Crystal & Symmetry & Functional & Heat of formation [eV/atom] & experiment \\
\hline
ZrBH & R$\bar{3}$m, No. 166 & GGA-PBEsol & -0.87 & - \\
PrRhSi & P2$_{1}$3, No. 198 & r²SCAN & -1.01 & - \\
Lu$_{3}$BiV$_{4}$O$_{16}$ & P$\bar{4}$m2, No. 115 & r²SCAN & -2.96 & - \\
Ir$_{2}$AlSi$_{3}$ & Pn$\bar{3}$m, No. 224 & r²SCAN & -0.64 & - \\
PbHfF$_{8}$ & Cmmm, No. 65 & r2SCAN+rVV10 & -3.02 & - \\
nickel monophosphide (NiP) & Cmc2$_{1}$, No. 36 & r²SCAN & -0.44 & - \\
TaVO$_{2}$(PO$_{4}$)$_{2}$ & P4/n, No. 85 & r²SCAN & -2.59 & - \\
PtAg$_{2}$ & P$\bar{3}$m1, No. 164 & r²SCAN & -0.06 & - \\
TaVO$_{5}$ & Pnma, No. 62 & r2SCAN+rVV10 & -2.83 & - \\
Tm5Pd2Pb & I4/mcm & r²SCAN & -0.72 & - \\
cesium nitrite (CsNO$_{2}$) & P3$_{1}$21, No. 152 & r²SCAN & -0.98 & CsNO2 (Pm-3m): formation enthalpy = -85 kcal/mol (298 K) \\
silver chromate (Ag$_{2}$CrO$_{4}$) & Pnma, No. 62 & r2SCAN+U & -1.11 & formation enthalpy = -731.74 kJ/mol, or -1.0834 eV/atom (298 K) \\
Ir$_{6}$Sn$_{5}$B$_{2}$ & P$\bar{6}$2m, No. 189 & DFT-LDA & -0.29 & - \\
Zr$_{4}$Cu$_{3}$Ge$_{8}$ & P$\bar{4}$2m, No. 111 & r²SCAN & -0.47 & - \\
LaBS$_{3}$ & Pna2$_{1}$, No. 33 & r2SCAN+rVV10 & -1.57 & - \\
MgMnCu$_{2}$As$_{2}$ & P4mm, No. 99 & r²SCAN & -0.32 & - \\
CsHf$_{3}$H$_{4}$Te$_{2}$ & P4/mmm, No. 123 & r2SCAN+rVV10 & -0.59 & - \\
Li$_{2}$BaPd$_{2}$ & I4/mmm, No. 139 & r²SCAN & -0.41 & - \\
Ca2Ir2Ge & Immm & r²SCAN & -0.64 & - \\
Ca2Ni4Al9Si5 & P-3m1 & r²SCAN & -0.46 & - \\
Ra$_{2}$FeNbO$_{6}$ & P6$_{3}$mc, No. 186 & r²SCAN & -2.73 & - \\
Th$_{2}$N$_{2}$Se & P$\bar{3}$m1, No. 164 & r2SCAN+rVV10 & -2.24 & - \\
RhCu2Be2 & P4/mmm & r²SCAN & -0.32 & - \\
Pt2Pb & I4/mmm & r2SCAN+rVV10 & -0.04 & - \\
sinoite (disilicon dinitride oxide) & - & r²SCAN & -1.83 & formation enthalpy = -888 kJ/mol (powder, 298.15 K, Knudsen-cell mass spectrometry) \\
PrHoAl$_{4}$ & Immm, No. 71 & r²SCAN & -0.51 & - \\
Mg$_{2}$Ir$_{5}$B$_{2}$As & P4/mbm, No. 127 & r²SCAN & -0.46 & - \\
titanium diantimonide (TiSb$_{2}$) & I4/mcm, No. 140 & GGA-PBE & -0.39 & - \\
Ce$_{2}$PON & P3m1, No. 156 & r²SCAN & -2.27 & - \\
aluminum antimonate (AlSbO$_{4}$) & I4$_{1}$md, No. 109 & r2SCAN+rVV10 & -2.38 & - \\
MoPoO$_{6}$ & R$\bar{3}$, No. 148 & r2SCAN+U & -1.16 & - \\
ordered Cs$_{0.5}$Na$_{0.5}$S & P6$_{3}$/mmc, No. 194 & r2SCAN+rVV10 & -1.05 & - \\